Q: What does MACE-MPA-0 (machine-learned potential) give for SrV2O5 (space group Pmmn, orthorhombic)?
A: The arithmetic mean of the Voigt and Reuss shear moduli is 35.60 GPa, the Hill-averaged Young's modulus is 90.23 GPa, the Voigt-Reuss-Hill Poisson ratio ν_VRH is 0.267, the vL (polycrystal) is 5.370 km s⁻¹, the isotropic aggregate VS is 3.027 km s⁻¹ and the θD from elastic constants is 412.1 K.

Task: estimate the PBEsol+SOC result for tetragonal Ruddlesden–Popper Ca3Mn2O7 (remark: not the ground state).
Answer: density of electronic states g(E) within roughly 0.4 eV on either side of the Fermi level 0.356 states/eV per atom, maximum site-projected spin moment 2.563 μ_B and maximum on-site orbital magnetic moment (absolute value) 0.030 μ_B

Task: estimate the HSE06 result for delafossite YCuO2 (space group R-3m) (+3% biaxial strain in the (0001) plane, other dimensions held).
Answer: average nearest-neighbor distance ⟨dNN⟩ 1.963 Å, smallest first-neighbour distance of yttrium 2.326 Å and maximum first-shell Y–neighbour separation r_max 2.326 Å

Q: What does PBEsol give for HfZrIr2Co2In2 (space group P-4m2, tetragonal) ((001) biaxial strain, ε = -2.4%)?
A: The density of electronic states g(E) within roughly 0.2 eV on either side of the Fermi level is 0.558 states/eV per atom, the near-EF spin polarization is 14.47 %, the maximum site-projected spin moment is 0.727 μ_B, the magnetocrystalline anisotropy energy E_MCA (positive favors an easy axis) is -0.071 meV per atom, the magnetocrystalline anisotropy constant K (K > 0 for an easy axis) is -0.723 MJ/m³ and the M_orb for the most magnetic atomic species is 0.014 μ_B.

Task: estimate the r2SCAN result for ScAgCd2 (space group Fm-3m, cubic).
Answer: volume 19.8 Å^3/atom

Q: What does r2SCANh give for Mg2ZnCdSeTe3 (space group Pm, monoclinic)?
A: The theoretical direct gap Eg,dir is 2.507 eV.

Task: estimate the HSE06+D3 result for C18H12Br4 (space group P-1, triclinic) ((001) biaxial strain, ε = +1.2%).
Answer: maximum first-shell H–neighbour separation r_max 1.087 Å

Q: What does r2SCAN give for Mn2FeAs (space group F-43m, cubic) (+0.5% [111] uniaxial strain) (remark: doubtful)?
A: The magnetic moment per atom is 0.75 μB per atom.

Task: estimate the M06-2X result for CdI2-type SiS2 (pressure: 4 GPa).
Answer: theoretical energy gap 4.39 eV

Q: What does SevenNet-l3i5 (machine-learned potential) give for Ir2Ag3 (space group R-3m)?
A: The B0 is 152 GPa.

Task: estimate the PBEsol+DMFT result for Nb7Co (space group Im-3m, cubic).
Answer: largest long-lived d-shell local moment in the paramagnetic state 0.396 μ_B, largest instantaneous d-shell magnetic moment 1.746 μ_B and effective mass enhancement 1.244

Q: What does r2SCAN+D3(BJ) give for B2Br3I3 (space group Pm, monoclinic) (pressure: 2 GPa)?
A: The theoretical direct gap Eg,dir is 3.101 eV.

Q: What does vdW-DF-cx give for FeZnPb2O6 (space group R3) (+1.5% uniaxial strain along [0001])?
A: The density of electronic states g(E) within roughly 0.2 eV on either side of the Fermi level is 0.276 states/eV per atom, the near-EF spin polarization is -15.31 % and the maximum site-projected spin moment is 3.656 μ_B.

Q: What does PBEsol give for Nb5Ir (space group Cmmm, orthorhombic) (pressure: 4 GPa)?
A: The density of electronic states g(E) within roughly 0.2 eV on either side of the Fermi level is 0.581 states/eV per atom.

Q: What does HSE06+D3 give for CO2 (space group Pa-3) (at 8 GPa)?
A: The electron effective mass m* is 0.93 m_0.

Q: What does PBEsol+DMFT give for CaNiO2 (space group Pmmn, orthorhombic) (pressure: 2 GPa)?
A: The largest long-lived d-shell local moment in the paramagnetic state is 1.892 μ_B and the largest instantaneous d-shell magnetic moment is 1.923 μ_B.

Q: What does r2SCAN give for CaAlF5 (space group Immm, orthorhombic)?
A: The volume is 13.4 Å^3/atom.
Measurements on CaAlF5 (C2/c) find a volume of 13.09 Å³/atom (diffraction).

Task: estimate the r2SCAN result for MnAl2TiO6 (space group R3, rhombohedral) ((0001) biaxial strain, ε = +1%) (remark: not the ground state).
Answer: magnetic moment per atom 0.50 μB per atom

Task: estimate the SevenNet-0 (machine-learned potential) result for BaRuSbO6 (space group P312, trigonal).
Answer: B0 83 GPa

Q: What does r2SCAN give for La3TiSb5 (space group P6_3/mcm, hexagonal) (remark: doubtful: the k-mesh, or the interpolation on it, may be too coarse)?
A: The density of electronic states g(E) within roughly 0.4 eV on either side of the Fermi level is 0.368 states/eV per atom.

Task: estimate the PET-OMat-S (machine-learned potential) result for Fe2Ru9Au (space group P4/mmm, tetragonal).
Answer: arithmetic mean of the Voigt and Reuss shear moduli 149.0 GPa, Hill-averaged Young's modulus 371.6 GPa, elastic constant C11 387.2 GPa, elastic constant C12 178.8 GPa, elastic constant C13 172.6 GPa and elastic constant C33 381.6 GPa

Q: What does r2SCAN give for PbCa2CuSi2O8 (space group P-3m1, trigonal) (at the lattice parameters of BaCa2CuSi2O8)?
A: The average nearest-neighbor distance ⟨dNN⟩ is 1.817 Å and the mean bond length between the Pb site and its 6 nearest neighbours is 2.698 Å.

Q: What does HSEsol give for Mn2Co3NiAu2N (space group Fmm2, orthorhombic)?
A: The magnetic moment per atom is 1.60 μB per atom.

Task: estimate the SCAN result for Nb2Ru3IrCo2 (space group Pmm2, orthorhombic).
Answer: theoretical energy gap 0.00 eV

Q: What does PET-OMat-S (machine-learned potential) give for CaNb2In4 (space group I4/mmm, tetragonal) (remark: without LO-TO splitting)?
A: The highest Γ-point phonon frequency is 209 cm-1.

Task: estimate the MACE-MPA-0+D3(BJ) (machine-learned potential) result for La2Te2S (space group R-3m, rhombohedral) ((0001) biaxial strain, ε = -1.5%).
Answer: strain energy 1.925 meV per atom and mean in-plane stress σ∥ (positive = tensile) -0.615 GPa

Task: estimate the r2SCAN result for PbO2 (space group Pnma, orthorhombic) ((010) biaxial strain, ε = +1.5%) (remark: doubtful: the average over energy may be far from the value at the Fermi level itself, and can even change the other way).
Answer: density of electronic states g(E) within roughly 0.4 eV on either side of the Fermi level 0.576 states/eV per atom

Task: estimate the HSE06 result for Ti5Cr3C2N2 (space group C2, monoclinic) (remark: doubtful).
Answer: magnetic moment per atom 0.35 μB per atom

Task: estimate the GFN1-xTB (tight binding) result for white tin (Sn).
Answer: volume 22.3 Å^3/atom
Experimentally, it has a volume of 27.06 Å³/atom (298 K, diffraction).

Task: estimate the CHGNet 0.3.0 (machine-learned potential) result for Ba2IrPdO6 (space group Fm-3m).
Answer: volume 14.6 Å^3/atom

Task: estimate the SevenNet-l3i5 (machine-learned potential) result for Ba3BiAs4 (space group Immm, orthorhombic) (+2.25% [001] uniaxial strain).
Answer: volume 34.4 Å^3/atom

Task: estimate the HISS result for H4MnSb3NS6 (space group R3).
Answer: maximum site-projected spin moment 4.620 μ_B